DFT results

## orthorhombic K$_4$Br$_2$IClF$_4$ in #38
r²SCAN results
D$_{calc}$: 3.146 g/cm³
⟨d$_{NN}$⟩: 2.487 Å
length of lattice vector a: 5.438 Å
unit-cell edge length b: 5.452 Å
cell parameter along the c axis: 19.75 Å
average nearest-neighbor distance at the 5-coordinate K site: 2.710 Å

## Zn5SSe2Te2 in R3m
GGA-PBEsol results
cell volume per atom: 24 Å3/atom

## monoclinic In$_3$BN$_2$P$_2$ in #6, on the lattice of Ga3BN2P2
N12 results
average DOS within approximately ±0.2 eV of the Fermi level: 0.054 states/eV per atom

## rock salt titanium(III) nitride
rSCAN results
calculated energy band gap: 0.0 eV
measured: band gap 0 eV (rock-salt (B1), a metal, no gap)

## rhombohedral VMgI$_4$ in #166, +2.4% uniaxial strain along [11-20]
SCAN+rVV10 results
maximum local spin moment: 2.686 Bohr magnetons

## scheelite-type calcium molybdenum oxide, -2% biaxial strain in the (001) plane
RS-DDH results
calculated lowest direct bandgap: 5.777 eV
measured: unstrained CaMoO4 (tetragonal scheelite, I41/a): band gap 3.79 eV (powder, UV-vis diffuse reflectance)

## 2H-AuAlO2 in P63/mmc, on the lattice of InAlO2
MS0 results
remark: doubtful: the gap is so narrow that the bands may be crossed or inverted
calculated energy band gap: 0.1 eV

## rhombohedral magnesium gallium selenide in #166
PET-OMat-S+D3(BJ) (machine-learned potential) results
C44: 3.81 GPa
ν (Hill average): 0.325

## triclinic MoNbW$_8$ in #2, -3% biaxial strain in the (001) plane
GGA-PBEsol results
remark: without LO-TO splitting
highest phonon wavenumber at q = 0 (without LO–TO splitting): 285 cm^-1

## rhombohedral Ni$_2$SrSi in #166
PET-OMat-S (machine-learned potential) results
cell volume per atom: 19 Å3/atom

## orthorhombic Ga$_3$InAs$_2$Sb$_2$ in #38, at 8 GPa
r²SCAN results
lowest zone-center optical phonon frequency (negative if imaginary): 27.00 cm^-1

## orthorhombic Zn$_3$AgRh$_2$ in #65
optB88-vdW results
remark: doubtful: it includes the strain energy of another functional's geometry
E$_{form}$: -0.3 eV/atom

## tetragonal InRuSc$_2$ in #123, at 1.5 GPa
r²SCAN results
relative volume variation: -1.453 %

## Mg3SnO in Pm-3m, on the lattice of Mg3GeO
r²SCAN results
remark: without LO-TO splitting
highest phonon wavenumber at q = 0 (without LO–TO splitting): 429 cm^-1

## Pd3Zn in R-3m
PET-MAD-S 1.6 (machine-learned potential) results
cell volume per atom: 14 Å3/atom

## orthorhombic Ga$_5$PAsSb$_3$ in #44, on the lattice of Al5PAsSb3
r²SCAN results
⟨d$_{NN}$⟩: 2.554 Å
average nearest-neighbor distance at the 4-coordinate Ga site: 2.572 Å